Formula; Space group; Case; Functional; Remark; Result; experiment
TiGaSb; Fdd2; -; GGA-PBEsol; -; "cell parameter a 5.256 angstrom; b 9.204 angstrom; length of lattice vector c 8.901 angstrom; crystallographic density Dx 7.385 g cm⁻³; avg. NN distance rNN 2.732 angstrom; shortest nearest-neighbor distance 2.721 angstrom"; -
layered LiCoO₂; R3̄m; point defect P(O), 1/14 substitution; GGA-PBE; -; "cell parameter a 2.902 angstrom; length of lattice vector c 14.28 angstrom; average distance from the impurity site to the 6 nearest atoms 2.233 angstrom; ΔV_atom/V_atom 5.764 %"; -
KSrVO₄; Pnma; -; GGA-PBE; -; "cell parameter a 7.533 angstrom; b 5.929 angstrom; length of lattice vector c 10.09 angstrom"; a = 7.4, b = 5.812, c = 9.961 Å (diffraction, on the paper's own axes)
Fe; Fm3̄m; -; GGA-PBEsol; doubtful; "cell parameter a 3.402 angstrom; crystallographic density Dx 9.418 g cm⁻³; avg. NN distance rNN 2.406 angstrom; shortest nearest-neighbor distance 2.406 angstrom"; "Fe (Fm-3m): a = 3.577 Å (nanostructure); Fe (Im-3m): density 7870 kg/m³ (at STP)"
beta-Mn2V2O7; C2/m; -; GGA-PBE; -; "cell parameter a 6.432 angstrom; b 8.755 angstrom; length of lattice vector c 5.056 angstrom"; a = 6.713, b = 8.725, c = 4.969 Å (beta, monoclinic, diffraction, on the paper's own axes)
NbW₃B₄; Amm2; -; GGA-PBE; -; "cell parameter a 6.210 angstrom; b 3.212 angstrom; length of lattice vector c 8.571 angstrom"; -
gamma-Ir₂Zn₁₁; -; point defect Ru(Ir), 1/4 substitution; GGA-PBEsol; -; "cell parameter a 8.990 angstrom; average distance from the impurity site to the 12 nearest atoms 2.633 angstrom; ΔV_atom/V_atom 0.045 %"; -
ordered Mg₀.₂Cd₀.₄Zn₀.₄S; R3m; point defect Te(S) (site 2 of 5), 1/20 substitution; r²SCAN; -; "cell parameter a 4.002 angstrom; length of lattice vector c 49.54 angstrom; average distance from the impurity site to the 4 nearest atoms 2.636 angstrom; ΔV_atom/V_atom 2.047 %"; -
MnNi₃Al₄; P4/mmm; -; GGA-PBEsol; -; "cell parameter a 2.818 angstrom; length of lattice vector c 12.03 angstrom"; -
MgAgAs-type ScAuSn; -; point defect Y(Sc), 6.25% Y substitution; r²SCAN; -; "cell parameter a 6.480 angstrom; average distance from the impurity site to the 4 nearest atoms 2.879 angstrom; ΔV_atom/V_atom 0.720 %"; -
Hf₄ZrC₂N₃; Imm2; -; GGA-PBE; -; "cell parameter a 3.255 angstrom; b 4.593 angstrom; length of lattice vector c 16.26 angstrom; crystallographic density Dx 11.90 g cm⁻³; avg. NN distance rNN 2.275 angstrom; shortest nearest-neighbor distance 2.259 angstrom"; -
NbTiSiGe; Pmmm; -; GGA-PBE; -; "cell parameter a 3.619 angstrom; b 4.655 angstrom; length of lattice vector c 7.580 angstrom"; -
rock-salt SnTe; Fm-3m; -; r²SCAN; -; "cell parameter a 6.376 angstrom; crystallographic density Dx 6.312 g cm⁻³; avg. NN distance rNN 3.188 angstrom; shortest nearest-neighbor distance 3.188 angstrom"; a = 6.298 Å (cubic), density 6.47 g/cm³
Zr₄Ni₂N; Fd3̄m; point defect Sn(Zr) (6-fold site), 1/16 substitution; r²SCAN; -; "cell parameter a 12.16 angstrom; average distance from the impurity site to the 6 nearest atoms 2.692 angstrom; ΔV_atom/V_atom -0.578 %"; -
ordered ZnS₀.₅Se₀.₅; Pmc2₁; -; GGA-PBE; -; "cell parameter a 3.949 angstrom; b 6.840 angstrom; length of lattice vector c 6.477 angstrom; crystallographic density Dx 4.591 g cm⁻³; avg. NN distance rNN 2.393 angstrom; shortest nearest-neighbor distance 2.363 angstrom"; -
Si₆Ge₅Sn; P3m1; -; GGA-PBE; -; "cell parameter a 4.020 angstrom; length of lattice vector c 19.72 angstrom"; -
BaNiSe2; R-3m; Sb substituting for Se, 1 in 16; GGA-PBEsol; -; "cell parameter a 4.131 angstrom; length of lattice vector c 19.20 angstrom; average distance from the impurity site to the 3 nearest atoms 2.570 angstrom; ΔV_atom/V_atom 0.727 %"; -
Ge₂BiSbTe₅; R3m; point defect Sc(Bi), 1/4 substitution; r2SCAN+rVV10; -; "cell parameter a 4.217 angstrom; length of lattice vector c 54.12 angstrom; average distance from the impurity site to the 6 nearest atoms 2.964 angstrom; ΔV_atom/V_atom -0.695 %"; -
Al₇PAs₆; Cm; point defect Cd(Al) (site 1 of 4), 1/14 substitution; GGA-PBE; -; "cell parameter a 7.011 angstrom; length of lattice vector c 4.038 angstrom; average distance from the impurity site to the 4 nearest atoms 2.593 angstrom; ΔV_atom/V_atom 1.431 %"; -
CsLaZnTe₃; Cmcm; point defect Al(Zn), 16.7% Al substitution; GGA-PBE; -; "cell parameter a 4.651 angstrom; b 17.22 angstrom; length of lattice vector c 12.26 angstrom; average distance from the impurity site to the 4 nearest atoms 2.706 angstrom; ΔV_atom/V_atom 0.949 %"; -
Zn2SeTe; P-4m2; Sb substituting for Te, 1 in 8; GGA-PBEsol; -; "cell parameter a 4.138 angstrom; length of lattice vector c 5.859 angstrom; average distance from the impurity site to the 4 nearest atoms 2.553 angstrom; ΔV_atom/V_atom -0.182 %"; -
LaB₆; Pm3̄m; point defect Ca(La), 1/8 substitution; r²SCAN; -; "cell parameter a 4.150 angstrom; average distance from the impurity site to the 24 nearest atoms 3.045 angstrom; ΔV_atom/V_atom -0.145 %"; -
ordered Ge₀.₅Si₂.₅N₄; I4̄; point defect Bi(Si) (site 1 of 2), 1/10 substitution; GGA-PBEsol; -; "cell parameter a 6.593 angstrom; length of lattice vector c 6.746 angstrom; average distance from the impurity site to the 4 nearest atoms 2.189 angstrom; ΔV_atom/V_atom 6.011 %"; -
TiFe; Pm3̄m; point defect Ag(Fe), 1/16 substitution; GGA-PBEsol; -; "cell parameter a 2.934 angstrom; average distance from the impurity site to the 8 nearest atoms 2.622 angstrom; ΔV_atom/V_atom 2.196 %"; -
ordered Ta₀.₅Nb₀.₅S₂; -; ultrathin sheet; GGA-PBE; -; "cell parameter a 3.383 angstrom; b 5.859 angstrom; avg. NN distance rNN 2.478 angstrom; thickness between the outermost atoms 3.071 angstrom; average distance from Ta to its 6 nearest neighbors 2.476 angstrom"; -
alpha-Zn₃P₂; P4₂/nmc; point defect Ge(P) (site 3 of 3), 1/16 substitution; GGA-PBEsol; -; "cell parameter a 7.967 angstrom; length of lattice vector c 11.31 angstrom; average distance from the impurity site to the 6 nearest atoms 2.470 angstrom; ΔV_atom/V_atom 0.315 %"; -
TiVO₄; I4̄m2; -; GGA-PBE; -; "cell parameter a 3.771 angstrom; length of lattice vector c 9.576 angstrom; crystallographic density Dx 3.970 g cm⁻³; avg. NN distance rNN 1.929 angstrom; average distance from V to its 6 nearest neighbors 1.932 angstrom"; -
ordered Zr₀.₅Ti₀.₅GeO₄; Immm; point defect Bi(Ge), 1/6 substitution; GGA-PBE; -; "cell parameter a 6.119 angstrom; b 6.638 angstrom; length of lattice vector c 6.690 angstrom; average distance from the impurity site to the 6 nearest atoms 2.202 angstrom; ΔV_atom/V_atom 4.117 %"; -
ordered Mg₀.₂Hg₀.₈Te; F222; point defect Ga(Hg) (site 1 of 2), 1/12 substitution; GGA-PBEsol; -; "cell parameter a 6.505 angstrom; b 6.508 angstrom; length of lattice vector c 32.28 angstrom; average distance from the impurity site to the 4 nearest atoms 2.686 angstrom; ΔV_atom/V_atom -0.284 %"; -
SiC; Pmma; point defect Al(Si) (next to 4 C), 1/16 substitution; GGA-PBEsol; -; "cell parameter a 3.007 angstrom; b 3.118 angstrom; length of lattice vector c 9.136 angstrom; average distance from the impurity site to the 4 nearest atoms 1.968 angstrom; ΔV_atom/V_atom 0.858 %"; -
SrTiO₃; P4mm; point defect Fe(Ti), 12.5% Fe doping, -0.8% biaxial strain in the (001) plane; GGA-PBEsol; -; "cell parameter a 3.858 angstrom; length of lattice vector c 3.885 angstrom; average distance from the impurity site to the 6 nearest atoms 1.884 angstrom; ΔV_atom/V_atom -1.264 %"; -
Ba₂NiWO₆; Fm3̄m; -; GGA-PBEsol; -; "cell parameter a 8.009 angstrom; crystallographic density Dx 7.928 g cm⁻³; avg. NN distance rNN 2.127 angstrom; average distance from Ba to its 12 nearest neighbors 2.832 angstrom"; a = 8.06 Å (powder, diffraction)